BeZnSeTe (space group Pmm2)
functional: DD-r2SCANH+SOC
computed direct band gap: 2.562 eV

Li3YAs2 (space group P-3m1)
functional: evGW0@r2SCAN
computed direct band gap: 1.994 eV

Ba₂ZnN₂ (space group I4/mmm, tetragonal)
functional: WC
computed direct band gap: 0.528 eV

lanthanum tribromide (space group P6₃/mmc, hexagonal)
functional: revM06
computed direct band gap: 5.810 eV
experiment: LaBr3 (P63/m): band gap = 5.9 eV

SbAlO₃ (space group R3m, rhombohedral)
functional: LDA+U+SOC
computed direct band gap: 3.106 eV

HgAlN₃O₆ (space group R3, rhombohedral)
functional: SG4
computed direct band gap: 2.520 eV

CdSbO₂F (space group P2₁/m, monoclinic), +2% uniaxial strain along [010]
functional: HSE06+D3
computed direct band gap: 3.230 eV
orientationally averaged effective hole mass (harmonic average): 0.856 mₑ
E_strained − E_unstrained: 1.974 meV atom⁻¹
uniaxial normal stress (compression negative): 2.004 GPa

C₄H₅N₃Se (space group P1̄, triclinic), on the lattice of C4H5N3S
functional: SOGGA11
computed direct band gap: 3.571 eV

Cd₂Mg₂SeTe₃ (space group P3m1, trigonal)
functional: B1WC
computed direct band gap: 2.111 eV

Mg₃CdS₄ (space group P4̄3m, cubic)
functional: r²SCAN
computed direct band gap: 3.288 eV

BaIn2O4 (space group P21/m), -0.8% biaxial strain in the (100) plane
functional: TPSSh
computed direct band gap: 3.421 eV
experiment: unstrained BaIn2O4 (monoclinic, P21/c): band gap = 2.8 eV (powder, diffuse reflectance)

C16H12N2O8PtS4 (space group P-1), at 2 GPa
functional: HISS+SOC
computed direct band gap: 2.407 eV

Pb₄SnSe₃Te₂ (space group R3m, rhombohedral), +1.5% biaxial strain in the (11-20) plane
functional: HSE06
remark: doubtful: the cells may differ in a second way, such as a distortion that only some of them made, so their differences needn't come from the stated change
computed direct band gap: 0.874 eV

RnF₃ (space group P2₁/c, monoclinic)
functional: optB88-vdW
computed direct band gap: 3.051 eV

Zn₄AlGaO₇ (space group P6₃/mmc, hexagonal), +1.5% biaxial strain in the (0001) plane
functional: LC-ωPBE
computed direct band gap: 8.753 eV

Cd₂Pb₄I₁₁Br (space group Pm, monoclinic)
functional: DD-r2SCANH+SOC
computed direct band gap: 2.626 eV

rocksaline MgMoN₂, +0.5% uniaxial strain along [11-20]
functional: GLLB-SC
computed direct band gap: 2.003 eV

KRb₃Li₄Te₄ (space group I4mm, tetragonal), -1.5% biaxial strain in the (001) plane, other dimensions held
functional: HISS
computed direct band gap: 3.558 eV

stannite CZGeSe, -1% biaxial strain in the (100) plane
functional: CAM-B3LYP
computed direct band gap: 3.395 eV
E_strained − E_unstrained: 1.227 meV atom⁻¹
average in-plane normal stress (+ tensile, − compressive): -0.884 GPa
experiment: unstrained Cu2ZnGeSe4 (I-4): band gap = 1.38 eV (powder, diffuse reflectance)

AgLi2IrH6 (space group P-3m1), +0.5% biaxial strain in the (0001) plane
functional: r²SCAN
computed direct band gap: 2.902 eV

Zn₅HgSe₃Te₃ (space group P3m1, trigonal)
functional: HSE12
computed direct band gap: 1.510 eV
median of the energy distribution of optical transitions: 5.782 eV

SiGe₄C₃ (space group I4̄2m, tetragonal)
functional: HSEsol
computed direct band gap: 1.003 eV

NaZn₄As₃ (space group P4/mmm, tetragonal)
functional: HSE06
computed direct band gap: 0.834 eV

NaGaCl₃Br (space group Cm, monoclinic), -3.6% uniaxial strain along [010]
functional: PBE0
computed direct band gap: 6.048 eV